TiZn2 (P63/mmc): calculated and measured properties

Lattice constant c
- calculated, PBE: 8.165 Å
- expt.: 8.21 Å (MgZn2 type (C14), X-ray diffraction)
- expt.: 8.227 Å (hexagonal)

Volume
- calculated, r2SCAN: 14.82 Å³/atom
- calculated, SevenNet-0 (machine-learned potential): 15.22 Å³/atom
- calculated, SevenNet-l3i5 (machine-learned potential): 15.22 Å³/atom
- calculated, PET-OMat-S (machine-learned potential): 15.2 Å³/atom
- calculated, PBE: 15.18 Å³/atom
- expt.: 15.19 Å³/atom (diffraction)

Lattice constant a
- calculated, PBE: 5.079 Å
- expt.: 5.074 Å (hexagonal)
- expt.: 5.064 Å (MgZn2 type (C14), X-ray diffraction)